DFT results

- rutile GeO2 (P42/mnm), Pb substituting for Ge, 25% Pb: PBEsol+D3(BJ) computed widest gap near the Fermi level 0.535 eV, computed gap between filled and empty levels 0.535 eV; vs experiment: undoped GeO2 (rutile, P42/mnm): band gap = 4.68 eV (10 K, optical absorption)
- double perovskite Cl6Cs2LaNa: DFT (PBEsol) computed widest gap near the Fermi level 4.993 eV, computed gap between filled and empty levels 4.993 eV
- stannite-type Cu2S4SnZn, hafnium substitutional on zinc, 1 in 4: HSE06 hybrid DFT computed widest gap near the Fermi level 0.429 eV, computed gap between filled and empty levels 0.000 eV
- NbTeBr3 (P2/c), neutral Nb vacancy, 40-atom cell: HISS computed widest gap near the Fermi level 1.255 eV, computed gap between filled and empty levels 1.255 eV, net spin moment of the cell 1 μB, largest spin moment on one atom 0.490 μB
- Ga3Al2B3P8 (P222), Ge substituting for Ga (site 2 of 2), 1 in 6: HSE06 hybrid DFT computed widest gap near the Fermi level 1.300 eV, computed gap between filled and empty levels 0.000 eV
- Mg2O4Si (P-3m1, #164), selenium substitutional on silicon, 1 in 6: r2SCAN meta-GGA computed widest gap near the Fermi level 3.590 eV, computed gap between filled and empty levels 3.590 eV; vs experiment: undoped Mg2O4Si (forsterite, olivine, Pnma): band gap = 8.8 eV (approximate)
- Ge3SSeTe (P1, #1), neutral sulfur monovacancy (site 1 of 2), 36-atom cell: HSE12s computed widest gap near the Fermi level 0.321 eV, computed gap between filled and empty levels 0.321 eV
- BaO8P2Th (C2/c, #15): HSE06 hybrid DFT computed widest gap near the Fermi level 7.492 eV, computed gap between filled and empty levels 7.492 eV
- monoclinic LaO4Ta, cadmium substitutional on tantalum, 1 in 4: SCAN0 computed widest gap near the Fermi level 2.310 eV, computed gap between filled and empty levels 2.184 eV, net spin moment of the cell 2.997 μB, largest spin moment on one atom 0.698 μB
- rock-salt ZnO (Fm-3m), Hf substituting for Zn, 1 in 27: DFT-LDA computed widest gap near the Fermi level 0.971 eV, computed gap between filled and empty levels 0.000 eV; vs experiment: undoped ZnO (phase not stated): band gap = 3.2 eV (probably optical gap)
- FeSi2 (Cmce), W substituting for Fe (site 2 of 2), 1 in 8: HSE06 hybrid DFT computed widest gap near the Fermi level 1.040 eV, computed gap between filled and empty levels 1.040 eV; vs experiment: undoped FeSi2 (β, Cmce): band gap = 0.86 eV (77 K, indirect, optical measurements)
- BiF6Mo (R-3, #148), lead substitutional on bismuth, 1 in 4: DD-RSH-CAM computed widest gap near the Fermi level 3.526 eV, computed gap between filled and empty levels 0.000 eV, net spin moment of the cell 11 μB, largest spin moment on one atom 2.681 μB
- AgAuGa2Se4 (I-4): SG4 computed widest gap near the Fermi level 0.208 eV, computed gap between filled and empty levels 0.208 eV
- BaO3Ti (C2221, #20), sodium substitutional on barium (site 2 of 2), 1 in 6: HSE06 hybrid DFT (remark: doubtful) computed widest gap near the Fermi level 1.833 eV; vs experiment: BaO3Ti (P4mm): band gap = 3.1 eV (undoped, approximate)
- tetragonal zircon BiO4V, hafnium substitutional on vanadium, 12.5% Hf: r2SCAN meta-GGA computed widest gap near the Fermi level 2.736 eV, computed gap between filled and empty levels 0.000 eV
- CaGe2O5 (P-1), Rh substituting for Ge (site 1 of 3), 1 in 8: DSH computed widest gap near the Fermi level 4.226 eV, computed gap between filled and empty levels 4.226 eV, net spin moment of the cell 1 μB, largest spin moment on one atom 0.592 μB
- Ga18S6Se11Te (P31m, #157): DFT-LDA computed widest gap near the Fermi level 0.787 eV, computed gap between filled and empty levels 0.787 eV
- NiO6Ta2 (P42/mnm, #136), chromium substitutional on nickel, 12.5% Cr: r2SCAN meta-GGA computed widest gap near the Fermi level 2.081 eV, computed gap between filled and empty levels 0.000 eV
- Ba3CaTe4 (P2/c, #13), selenium substitutional on tellurium (next to 4 Ba and 2 Ca), 12.5% Se: SCAN computed widest gap near the Fermi level 1.953 eV, computed gap between filled and empty levels 1.953 eV
- AlAsCdSe (R3m, #160): DSH computed widest gap near the Fermi level 2.100 eV, computed gap between filled and empty levels 2.100 eV
- pyrite-type SnO2 (Pa-3), Pt substituting for Sn, 1 in 16: r2SCAN meta-GGA computed widest gap near the Fermi level 1.297 eV, computed gap between filled and empty levels 1.297 eV; vs experiment: SnO2 (P42/mnm): band gap = 3.6 eV (n-type)
- MoSTe, sheet: MS-PBEl computed widest gap near the Fermi level 1.200 eV, computed gap between filled and empty levels 1.200 eV
- Al3In2P3Sb2 (R3m, #160), germanium substitutional on indium (next to 1 P and 3 Sb), 1 in 8: r2SCAN+D3(BJ)-ATM computed widest gap near the Fermi level 0.334 eV, computed gap between filled and empty levels 0.000 eV
- As4CdIn2Si (I-42m, #121), neutral arsenic monovacancy, 32-atom cell: HSE06 hybrid DFT computed widest gap near the Fermi level 0.508 eV, computed gap between filled and empty levels 0.000 eV